formula, space group, experimental value, functional, remark, result
Li2PbGeS4, #121, "a = 6.522, c = 7.76 Å (tetragonal, 173 K)", optB88-vdW, -, lattice parameter a 6.528 Å; lattice parameter c 7.924 Å
LiEuPSe4, #40, "a = 10.559, b = 10.415, c = 6.492 Å (crystal structure refinement, on the paper's own axes)", GGA-PBE, -, lattice parameter a 9.776 Å; unit-cell edge length b 9.952 Å; lattice parameter c 7.537 Å
α-cadmium(II) sulfate, -, "a = 6.558, b = 4.698, c = 4.719 Å (diffraction, on the paper's own axes)", BLYP, -, lattice parameter a 6.602 Å; unit-cell edge length b 4.955 Å; lattice parameter c 4.983 Å
fcc metallic rhodium, -, a = 3.803 Å (fcc), OFR2, -, lattice parameter a 3.786 Å
B19 TiPt, Pmma, "a = 4.55 Å (powder, X-ray diffraction, on the paper's own axes)", optB88-vdW, -, lattice parameter a 4.636 Å; unit-cell edge length b 2.769 Å; lattice parameter c 4.871 Å
ZrTe3O8, Ia-3, "a = 11.308 Å (293 K, diffraction)", B3LYP, -, lattice parameter a 11.662 Å
CaI2, P-3m1, "a = 4.489, c = 6.974 Å", revTPSS, it relaxed far from the starting structure, lattice parameter a 4.520 Å; lattice parameter c 8.788 Å
magnesium thiogallate, #15, -, r2SCAN+D4, -, lattice parameter a 12.737 Å; unit-cell edge length b 22.532 Å; lattice parameter c 6.386 Å; β 108.67 deg
α-gallium orthoarsenate, -, "a = 4.993, c = 11.366 Å (293 K, diffraction)", DFT-LDA, -, lattice parameter a 4.896 Å; lattice parameter c 11.299 Å
caesium metavanadate, #57, "a = 5.393, b = 12.249, c = 5.786 Å (diffraction, on the paper's own axes)", DFT-LDA, -, lattice parameter a 5.200 Å; unit-cell edge length b 11.851 Å; lattice parameter c 5.701 Å
monoclinic copper germanium sulfide, -, "a = 6.439, b = 11.316, c = 6.416 Å (powder XRD, on the paper's own axes)", optB88-vdW, -, lattice parameter a 6.495 Å; unit-cell edge length b 11.332 Å; lattice parameter c 6.536 Å; β 109.07 deg
BeTe, F-43m, a = 5.622 Å, optB88-vdW, -, lattice parameter a 5.668 Å